Computed values

GaAl₃As₄ (Cm, No. 8), [001]–[010] shear strain: +1.5% | HSE06@PBE | computed bandgap energy 1.72 eV [expt.: unstrained Ga0.25Al0.75As (alloy, F-43m): band gap = 2.0 eV (300 K, indirect, Schottky barrier photoresponse)]
beta-Si3N4 (P63/m), +1.2% uniaxial strain along [1-100] | CHGNet 0.3.0 (machine-learned potential) | V/N 10.7 A^3/atom [expt.: unstrained Si3N4 (P63/m): volume = 10.39 Å³/atom (150 K, diffraction)]
Re₂S₃Te (P3m1, No. 156) | RPBE | computed bandgap energy 0.00 eV
AuZn₃B (P6/mmm, No. 191), external pressure of 6 GPa | DFT-PBE | computed bandgap energy 0.00 eV
TiMoN₂ (P3m1, No. 156) | DFT-PBEsol | DOS within ~0.2 eV of EF 0.435 states/eV per atom | ⟨vF⟩ 2.505 10⁵ m/s
B2 MnZn (Pm-3m, No. 221), biaxially strained by +1.6% in the (001) plane | DFT (r2SCAN) | DOS within ~0.4 eV of EF 0.391 states/eV per atom | maximum spin magnetic moment on a single atom 3.831 μ_B | E(ε) − E(0) 0.539 meV atom⁻¹ | average in-plane stress (tensile positive) 0.549 GPa [expt.: unstrained Mn0.50Zn0.50 (alloy, β1, CsCl type, Pm-3m): ordered moment = 3.4 μB (for Mn, canted, total Mn moment, neutron diffraction)]
WNb₂ (P-3m1, No. 164) | PET-OMat-S (machine-learned potential) (remark: without LO-TO splitting) | top zone-centre optical mode 206 cm^-1
ScInN₂ (R-3m, No. 166), biaxially strained by -1.6% in the (0001) plane | PET-OMat-S (machine-learned potential) | E(ε) − E(0) 7.966 meV atom⁻¹ | average in-plane stress (tensile positive) -6.643 GPa
elemental iron (Im-3m, No. 229), relaxed from Fmmm | DFT (r2SCAN) (remark: doubtful: it includes the strain energy of another functional's geometry) | total energy with respect to the body-centered cubic phase -5.82 meV atom⁻¹
BaSrHf2O6 (Pmm2) | HSE06@PBE | computed minimum vertical band gap 5.681 eV
4H-carborundum (P6₃mc, No. 186), P63mc (form 1) before relaxation | DFT (LDA) | V/N 10.2 A^3/atom [expt.: SiC (R3m): volume = 10.36 Å³/atom (diffraction)]
HfV₂TiSi₈ (Cm, No. 8), biaxially strained by +1% in the (001) plane | DFT (LDA) | computed bandgap energy 0.00 eV